DFT results

As measured, Lu2Si2O7 (C2/m) has an optical gap of 7.15 eV (10 K, exciton peak in synchrotron VUV luminescence excitation). According to revPBE0, Lu2Si2O7 in C2/m has a calculated band gap of 7.40 eV.

According to GW (G0W0@HSE06), CsRbSn2O3 in R-3m (at 3 GPa) has a calculated band gap of 2.06 eV.

At the r²SCAN level, VSiO2 in R-3m shows a calculated band gap of 0.00 eV.

At the DD-r²SCANH level, magnesite (MgCO3) in R-3c shows a calculated band gap of 9.47 eV.